{"compound": "SrCa2Zn2", "space_group": "#139", "method": "DFT-r2SCAN", "lattice constant a [Å]": 4.970, "lattice constant c [Å]": 12.82}
{"compound": "CaCrF5", "space_group": "#15", "method": "DFT-r2SCAN", "lattice constant a [Å]": 8.961, "lattice constant b [Å]": 6.455, "lattice constant c [Å]": 7.526, "experiment": "a = 9.005, b = 6.472, c = 7.533 Å (crystal structure refinement, on the paper's own axes)"}
{"compound": "Sr2Cu3O5", "space_group": "#65", "method": "DFT-r2SCAN", "lattice constant a [Å]": 3.915, "lattice constant b [Å]": 19.33, "lattice constant c [Å]": 3.473, "experiment": "a = 3.929 Å (290 K, powder X-ray diffraction, on the paper's own axes)"}
{"compound": "K2TlAsCl6", "space_group": "#146", "method": "DFT-r2SCAN", "lattice constant a [Å]": 7.547, "lattice constant c [Å]": 19.07}
{"compound": "ordered TaW0.5Mo0.5S4", "space_group": "#156", "system": "vanadium atom occupying a Ta lattice site (site 1 of 2), substituted fraction x = 1/6", "method": "r²SCAN+rVV10", "lattice constant a [Å]": 3.240, "lattice constant c [Å]": 24.74, "mean distance from the doped site to its 6 nearest neighbours [Å]": 2.404, "change in volume per atom [%]": -0.346}
{"compound": "LaFeSn3", "space_group": "I4mm", "system": "Co substituting for Fe, 1 in 5", "method": "DFT-r2SCAN", "lattice constant a [Å]": 4.689, "lattice constant c [Å]": 10.87, "mean distance from the doped site to its 5 nearest neighbours [Å]": 2.486, "change in volume per atom [%]": -0.240}
{"compound": "Ta2Ru3Co3", "space_group": "P4mm", "method": "DFT-r2SCAN", "lattice constant a [Å]": 3.753, "lattice constant c [Å]": 7.473}
{"compound": "L12 CrPt3", "method": "DFT-PBEsol", "lattice constant a [Å]": 3.861, "experiment": "a = 3.873 Å (diffraction)"}
{"compound": "Sr2Pd4SnSb3", "space_group": "#115", "method": "DFT-r2SCAN", "lattice constant a [Å]": 4.631, "lattice constant c [Å]": 10.87}
{"compound": "Sc2BiTe", "space_group": "#166", "method": "DFT-r2SCAN", "lattice constant a [Å]": 4.213, "lattice constant c [Å]": 20.63, "density [g/cm³]": 6.700, "mean distance to the nearest neighbour [Å]": 2.973, "shortest distance between two atoms [Å]": 2.967}
{"compound": "B-type gadolinia", "system": "As atom occupying an O lattice site (site 3 of 5), substituted fraction x = 1/18", "method": "DFT-PBEsol", "lattice constant a [Å]": 14.18, "lattice constant b [Å]": 3.613, "lattice constant c [Å]": 8.982, "change in volume per atom [%]": 5.231}
{"compound": "Zr3Ru4Ga", "space_group": "#166", "system": "In atom occupying a Ga lattice site, substituted fraction x = 1/4", "method": "DFT-r2SCAN", "lattice constant a [Å]": 4.539, "lattice constant c [Å]": 22.19, "mean distance from the doped site to its 14 nearest neighbours [Å]": 2.968, "change in volume per atom [%]": 1.040}
{"compound": "Ba3ScRu2O9", "space_group": "P-3m1", "method": "DFT-PBEsol", "lattice constant a [Å]": 5.671, "lattice constant c [Å]": 6.950}
{"compound": "Mn3Al", "space_group": "Pm-3m", "method": "DFT-PBEsol", "lattice constant a [Å]": 3.593, "density [g/cm³]": 6.868, "mean distance to the nearest neighbour [Å]": 2.540, "mean distance from Al to its 12 nearest neighbours [Å]": 2.540}
{"compound": "B20 PtAl", "space_group": "#198", "system": "Cr atom occupying an Al lattice site, substituted fraction x = 1/16", "method": "DFT-r2SCAN", "lattice constant a [Å]": 4.885, "mean distance from the doped site to its 7 nearest neighbours [Å]": 2.665, "change in volume per atom [%]": 0.442}
{"compound": "ordered VTa0.5Nb0.5O4", "space_group": "#35", "method": "DFT-r2SCAN", "lattice constant a [Å]": 6.613, "lattice constant b [Å]": 6.618, "lattice constant c [Å]": 6.057}
{"compound": "ordered Sr0.5Ca0.5Ag", "space_group": "#123", "system": "Sc atom occupying a Sr lattice site, substituted fraction x = 1/8", "method": "DFT-r2SCAN", "lattice constant a [Å]": 3.765, "lattice constant c [Å]": 7.503, "mean distance from the doped site to its 14 nearest neighbours [Å]": 3.357, "change in volume per atom [%]": -2.666}
{"compound": "SrMg2InGe", "space_group": "I4mm", "system": "Pb substituting for Mg, 1 in 10", "method": "DFT-r2SCAN", "lattice constant a [Å]": 4.611, "lattice constant c [Å]": 12.21, "mean distance from the doped site to its 8 nearest neighbours [Å]": 3.144, "change in volume per atom [%]": 1.736}
{"compound": "TaMo3", "space_group": "#123", "system": "vanadium atom occupying a Mo lattice site (site 1 of 4), substituted fraction x = 1/24", "method": "DFT-r2SCAN", "lattice constant a [Å]": 3.175, "lattice constant c [Å]": 12.77, "mean distance from the doped site to its 8 nearest neighbours [Å]": 2.756, "change in volume per atom [%]": -0.427}
{"compound": "Ta2WMo2Si3", "space_group": "#15", "system": "Pb atom occupying a Ta lattice site, substituted fraction x = 1/8", "method": "DFT-r2SCAN", "lattice constant a [Å]": 11.05, "lattice constant b [Å]": 9.748, "lattice constant c [Å]": 5.056, "mean distance from the doped site to its 15 nearest neighbours [Å]": 3.004, "change in volume per atom [%]": 1.747}
{"compound": "Na2SrSnCl6", "space_group": "R3", "system": "K substituting for Na (site 1 of 2), 1 in 8", "method": "DFT-r2SCAN", "lattice constant a [Å]": 7.263, "lattice constant c [Å]": 18.98, "mean distance from the doped site to its 6 nearest neighbours [Å]": 3.041, "change in volume per atom [%]": 2.388}
{"compound": "Ta5MoIr6", "space_group": "Cm", "system": "close pair", "method": "DFT-r2SCAN", "lattice constant a [Å]": 9.656, "lattice constant b [Å]": 5.675, "lattice constant c [Å]": 13.73, "shortest distance between the two Mo atoms [Å]": 2.667}
{"compound": "scheelite-type YVO4", "space_group": "I41/a", "method": "DFT-r2SCAN", "lattice constant a [Å]": 5.034, "lattice constant c [Å]": 11.20, "density [g/cm³]": 4.770, "mean distance to the nearest neighbour [Å]": 1.832, "mean distance from V to its 4 nearest neighbours [Å]": 1.727, "experiment": "a = 5.032, c = 11.233 Å (powder, synchrotron X-ray diffraction); YVO4 (I41/amd): density = 4.22 g/cm³ (298 K)"}
{"compound": "Sc4Co2Au", "system": "(0001) film, thickness ≈ 14 Å, indices referred to the ordered cell", "method": "DFT-PBEsol", "lattice constant a [Å]": 4.457, "mean distance to the nearest neighbour [Å]": 2.664, "height between the outermost atoms [Å]": 12.70}
{"compound": "HfTi2RuO8", "space_group": "#47", "system": "Zr atom occupying a Ti lattice site (site 2 of 2), substituted fraction x = 1/6", "method": "DFT-r2SCAN", "remark": "not the ground state", "lattice constant a [Å]": 3.094, "lattice constant b [Å]": 6.597, "lattice constant c [Å]": 6.619, "mean distance from the doped site to its 6 nearest neighbours [Å]": 2.085, "change in volume per atom [%]": 1.774}
{"compound": "ordered Hf0.5Zr0.5V2", "space_group": "#216", "system": "Ta atom occupying a Hf lattice site, substituted fraction x = 1/4", "method": "DFT-r2SCAN", "lattice constant a [Å]": 7.289, "mean distance from the doped site to its 16 nearest neighbours [Å]": 3.009, "change in volume per atom [%]": -0.865}
{"compound": "ordered Mg0.75Cd0.25O", "space_group": "#31", "system": "Na atom occupying a Mg lattice site (site 2 of 2), substituted fraction x = 1/12", "method": "DFT-r2SCAN", "lattice constant a [Å]": 6.800, "lattice constant b [Å]": 5.858, "lattice constant c [Å]": 5.235, "mean distance from the doped site to its 4 nearest neighbours [Å]": 2.241, "change in volume per atom [%]": 1.794}
{"compound": "black zinc diphosphide", "system": "Re atom occupying a Zn lattice site (site 1 of 2), substituted fraction x = 1/8", "method": "DFT-r2SCAN", "lattice constant a [Å]": 8.726, "lattice constant b [Å]": 7.334, "lattice constant c [Å]": 7.501, "mean distance from the doped site to its 4 nearest neighbours [Å]": 2.276, "change in volume per atom [%]": -0.493}
{"compound": "BaRhCu2", "space_group": "#166", "method": "DFT-r2SCAN", "lattice constant a [Å]": 4.300, "lattice constant c [Å]": 16.16, "density [g/cm³]": 7.069, "mean distance to the nearest neighbour [Å]": 2.627, "shortest distance between two atoms [Å]": 2.502}
{"compound": "TaRh", "space_group": "P21/m", "system": "Zr substituting for Ta, 1 in 16", "method": "DFT-r2SCAN", "lattice constant a [Å]": 2.845, "lattice constant b [Å]": 4.587, "lattice constant c [Å]": 4.919, "mean distance from the doped site to its 12 nearest neighbours [Å]": 2.897, "change in volume per atom [%]": 0.750}
{"compound": "ordered YPt2In0.5Ga0.5", "space_group": "#164", "method": "DFT-r2SCAN", "lattice constant a [Å]": 4.446, "lattice constant c [Å]": 9.094}
{"compound": "HfO2", "space_group": "Pca21", "system": "F substituting for O (4-fold site), 1 in 16", "method": "DFT-r2SCAN", "lattice constant a [Å]": 5.252, "lattice constant b [Å]": 5.057, "lattice constant c [Å]": 5.080, "mean distance from the doped site to its 4 nearest neighbours [Å]": 2.278, "change in volume per atom [%]": 1.028}